Calculated properties

According to DFT-PBEsol, ordered Sn0.2Si0.8C (No. 119) has a lattice constant a of 3.174 Å and a lattice constant c of 22.57 Å. According to DFT-PBEsol, Pd replacing Au in SnCo2Au (No. 187) (12.5% Pd doping) has a lattice constant a of 3.982 Å, a lattice constant c of 4.680 Å, a mean distance from the doped site to its 6 nearest neighbours of 2.556 Å and a change in volume per atom of -0.605 %. According to DFT-r2SCAN, Au replacing Ni in Bi2NiPdY2 (No. 160) (substituted fraction x = 1/4) has a lattice constant a of 4.689 Å, a lattice constant c of 22.94 Å, a mean distance from the doped site to its 8 nearest neighbours of 2.941 Å and a change in volume per atom of 2.434 %. At the rev-vdW-DF2 level, Br replacing S (next to 3 Mo) in ordered W0.5Mo0.5STe (No. 156) (substituted fraction x = 1/8) shows a lattice constant a of 3.358 Å, a lattice constant c of 13.36 Å, a mean distance from the doped site to its 3 nearest neighbours of 2.634 Å and a change in volume per atom of 1.062 %. At the DFT-PBE level, Ti5TlSe8 (No. 12) shows a lattice constant a of 18.91 Å, a lattice constant b of 3.575 Å and a lattice constant c of 9.237 Å. Experimentally, it has a = 18.773, b = 3.583, c = 9.107 Å (diffraction, on the paper's own axes). At the DFT-PBE level, Al replacing Ga (3-fold site) in Ga5CoLu (No. 123) (substituted fraction x = 1/20) shows a lattice constant a of 4.186 Å, a lattice constant c of 6.760 Å, a mean distance from the doped site to its 3 nearest neighbours of 2.486 Å and a change in volume per atom of -0.133 %. At the DFT-PBEsol level, Zn3Mg4O7 (No. 8) shows a lattice constant a of 13.04 Å, a lattice constant b of 3.001 Å and a lattice constant c of 7.338 Å. According to DFT-PBEsol, Si replacing C in Nb2HfCN2 (No. 164) (substituted fraction x = 1/4) has a lattice constant a of 3.190 Å, a lattice constant c of 7.827 Å, a mean distance from the doped site to its 6 nearest neighbours of 2.454 Å and a change in volume per atom of 4.781 %. According to DFT-PBEsol, Ge substituting for P in wurtzite BP (P63mc) (1 in 18) has a lattice constant a of 3.185 Å, a lattice constant c of 5.299 Å, a mean distance from the doped site to its 4 nearest neighbours of 2.051 Å and a change in volume per atom of 0.765 %. According to DFT-r2SCAN, Cl replacing S in antifluorite Li2S (12.5% Cl doping) has a lattice constant a of 5.710 Å, a mean distance from the doped site to its 8 nearest neighbours of 2.629 Å and a change in volume per atom of 1.023 %. At the DFT (LDA) level, ordered In0.5Al0.5P0.25As0.75 (No. 8) shows a lattice constant a of 13.56 Å, a lattice constant b of 4.079 Å, a lattice constant c of 7.063 Å, a density of 4.657 g/cm³, a mean distance to the nearest neighbour of 2.458 Å and a β of the conventional cell of 100.0 °. At the DFT-PBEsol level, zinc-blende SiC shows a lattice constant a of 4.356 Å, a density of 3.222 g/cm³, a mean distance to the nearest neighbour of 1.886 Å and a shortest distance between two atoms other than H of 1.886 Å. In the lab, SiC (F-43m) shows a = 4.35 Å (fcc) and a density of 3.2 g/cm³ (cubic, 298 K). At the DFT (LDA) level, Al replacing Sc (site 1 of 2) in ordered Sc0.6In0.4N (No. 71) (substituted fraction x = 1/9) shows a lattice constant a of 3.176 Å, a lattice constant b of 4.506 Å, a lattice constant c of 15.82 Å, a mean distance from the doped site to its 6 nearest neighbours of 2.141 Å and a change in volume per atom of -1.439 %. At the DFT-PBEsol level, Pb replacing Bi in Bi2O2Se (No. 139) (10% Pb doping) shows a lattice constant a of 3.874 Å, a lattice constant c of 12.21 Å, a mean distance from the doped site to its 4 nearest neighbours of 2.429 Å and a change in volume per atom of 0.524 %. At the DFT-PBE level, WV (No. 65) shows a lattice constant a of 3.100 Å, a lattice constant b of 4.447 Å, a lattice constant c of 4.308 Å, a density of 13.13 g/cm³, a mean distance to the nearest neighbour of 2.654 Å and a shortest distance between two atoms of 2.654 Å. At the DFT-PBEsol level, Zn replacing Ga (site 3 of 3) in Al2Ga3In2As7 (No. 1) (substituted fraction x = 1/6) shows a lattice constant a of 4.059 Å, a lattice constant b of 7.088 Å, a lattice constant c of 12.37 Å, a mean distance from the doped site to its 4 nearest neighbours of 2.438 Å and a change in volume per atom of -0.468 %.